crystal, space group, lab value, method, calculated band gap [eV]
orthorhombic GaTaO₄, "Pnc2, No. 30", "GaTaO4 (P2/c): band gap 4.61 eV (powder, diffuse reflectance)", EV93, 3.75